{"formula": "CuAg2Co", "sg": "P4mm, #99", "xc": "PBE", "magnetization M [μB/atom]": 0.41}
{"formula": "PbGeCTe", "sg": "R3m, #160", "xc": "rev-vdW-DF2", "average volume per atom [Å^3/atom]": 21.7}
{"formula": "Ta3Nb5N8", "sg": "P3m1", "case": "O substituting for N (site 1 of 8), 4.17% O", "xc": "optB88-vdW", "average DOS within approximately ±0.4 eV of the Fermi level [states/eV per atom]": 0.091}
{"formula": "Pt3Se4Te2", "sg": "C2/m, #12", "xc": "LDA", "remark": "doubtful: it includes the strain energy of another functional's geometry", "enthalpy of formation [eV atom⁻¹]": -0.36}
{"formula": "PdNi", "case": "(110) film, about 8 Å thick ({100} on the underlying cubic axes)", "xc": "r2SCAN", "magnetization M [μB/atom]": 0.62}
{"formula": "MgZnCl4", "sg": "P2/m", "case": "sheet, 2 layers", "xc": "PBE+D3(BJ)", "cleavage energy Ecl [J/m^2]": 0.21}
{"formula": "NbTiGeSi3", "sg": "C2, #5", "case": "(100)-oriented surface, 6.3 Å film", "xc": "r2SCAN", "average DOS within approximately ±0.2 eV of the Fermi level [states/eV per atom]": 0.530}
{"formula": "In3AsP2", "sg": "Cmc21", "xc": "PET-OMAD-S (machine-learned potential)", "enthalpy of formation [eV atom⁻¹]": -0.20}
{"formula": "NbScB2", "sg": "Pmn2_1, #31", "case": "N_B center (site 1 of 2), 1 in 16", "xc": "r2SCAN", "average DOS within approximately ±0.4 eV of the Fermi level [states/eV per atom]": 0.460}
{"formula": "rhombohedral GeSe", "experimental value": "GeSe (Pnma): formation enthalpy = -50.3 kJ/mol (298.15 K, fluorine combustion calorimetry)", "xc": "rev-vdW-DF2", "enthalpy of formation [eV atom⁻¹]": -0.26}
{"formula": "K4ZnAs2", "sg": "R-3m", "case": "neutral K vacancy (10-fold site), 28-atom cell, from the pure elements", "xc": "PW91", "remark": "doubtful: it includes the strain energy of another functional's geometry", "defect formation energy [eV]": 1.89}
{"formula": "TiLuO3Cl", "sg": "C2/m, #12", "case": "(100)-oriented surface, 9.5 Å film", "xc": "PBE", "mean nearest-neighbor separation [Å]": 2.043, "film thickness (nucleus to nucleus) [Å]": 8.655, "minimum interatomic distance [Å]": 1.823}
{"formula": "Al4Se3S", "sg": "P3m1, #156", "xc": "PBE+D3(BJ)", "lattice constant a [Å]": 3.687, "c lattice constant [Å]": 16.13}
{"formula": "Al5GaTi6", "sg": "C2/m, #12", "xc": "PET-MAD-S 1.6 (machine-learned potential)", "enthalpy of formation [eV atom⁻¹]": -0.48}
{"formula": "Ti3CrFe4S8", "sg": "P-3m1", "xc": "PBE", "computed band gap [eV]": 0.00}
{"formula": "SnGeSSe", "case": "sheet", "xc": "HSE06", "remark": "doubtful: the step to a band edge, which was taken from another method's bands, may not hold here", "ionization energy [eV]": 4.65}
{"formula": "NiCoGeSi", "sg": "Pmm2, #25", "case": "(110)-oriented surface, 4.4 Å film", "xc": "LDA", "remark": "doubtful: it includes the strain energy of another functional's geometry", "surface energy [J/m^2]": 1.42}
{"formula": "L12 Al3Sc", "case": "neutral V_Sc center, 32-atom cell, Sc-rich", "xc": "PET-OMAD-S (machine-learned potential)", "defect formation energy [eV]": 2.54}
{"formula": "WTaN2", "sg": "P-6m2, #187", "case": "(11-20)-oriented surface, 8.7 Å film", "xc": "PBE", "mean nearest-neighbor separation [Å]": 2.127, "film thickness (nucleus to nucleus) [Å]": 7.184, "minimum interatomic distance [Å]": 2.039}
{"formula": "face-centered cubic Cu", "case": "(001)-oriented surface, 10.9 Å film", "experimental value": "work function = 4.59 eV (fcc, single crystal, (001) face)", "xc": "PBE+D3(BJ)", "vacuum work function [eV]": 4.59}
{"formula": "stishovite (SiO2)", "case": "N_O center, 1 in 16", "experimental value": "undoped SiO2 (P42/mnm): optical gap = 8.75 eV (single crystal, 290 K, optical absorption threshold)", "xc": "HSE06@PBE", "computed max. energy gap near EF [eV]": 4.439, "computed HOMO-LUMO gap [eV]": 2.685, "net spin magnetisation per cell [μB]": 1, "highest spin magnetic moment among all atomic sites [μB]": 0.285}
{"formula": "LiH", "sg": "Fm-3m", "experimental value": "a = 4.08 Å (NaCl type, 298 K)", "xc": "r2SCAN", "remark": "doubtful", "lattice constant a [Å]": 3.988, "mean nearest-neighbor separation [Å]": 1.994, "minimum interatomic distance [Å]": 1.994}
{"formula": "BiSi2TaO8", "sg": "I-4m2, #119", "case": "(100)-oriented surface, 6.9 Å film", "xc": "HSE06@PBE", "computed band gap [eV]": 4.23}
{"formula": "D023 Al3Zr", "case": "(100)-oriented surface, 6.0 Å film", "experimental value": "Al3Zr (phase not stated): work function = 3.31 eV (1400 K, approximate)", "xc": "MS2", "vacuum work function [eV]": 4.31}
{"formula": "Al4InScN6", "sg": "Cm, #8", "case": "Sn_Al center (site 2 of 2), 1 in 12", "xc": "PBEsol", "lattice constant a [Å]": 5.677, "unit cell dimension b [Å]": 9.867, "c lattice constant [Å]": 5.171, "mean dopant–neighbour distance over the 4 closest atoms [Å]": 2.076, "atomic volume change ΔΩ/Ω0 [%]": 3.055}
{"formula": "ZnCuSe2", "sg": "R3m, #160", "case": "(11-20)-oriented surface, 5.8 Å film", "xc": "PBEsol", "surface energy [J/m^2]": 0.55}
{"formula": "CdTe", "sg": "P3m1, #156", "case": "In_Cd center, 1 in 18", "xc": "PET-OMat-S (machine-learned potential)", "substitution energy E_sub [eV]": 0.46}
{"formula": "SnGe3S8", "sg": "I-42m, #121", "xc": "PBE+D3(BJ)", "remark": "doubtful", "average high-frequency dielectric constant": 6.546, "directionally averaged long-wavelength refractive index": 2.558}
{"formula": "zinc-blende ZnS", "sg": "F-43m", "experimental value": "volume = 19.78 Å³/atom (diffraction)", "xc": "PBEsol", "average volume per atom [Å^3/atom]": 19.2}
{"formula": "Nb2VTaO10", "sg": "Cm, #8", "xc": "r2SCAN", "average bond length from Ta to its 6 closest atoms [Å]": 1.975, "average bond length from V to its 6 closest atoms [Å]": 1.928}
{"formula": "NiCoSi4", "sg": "I4_1/amd, #141", "case": "(110)-oriented surface, 7.6 Å film", "xc": "rev-vdW-DF2", "vacuum work function [eV]": 5.17}
{"formula": "wurtzite CdS", "sg": "P6_3mc, #186", "case": "(10-10)-oriented surface, 14.3 Å film", "experimental value": "CdS (P63mc): electron affinity = 4.5 eV", "xc": "PBE+D3(BJ)", "electron affinity (EA) [eV]": 4.48}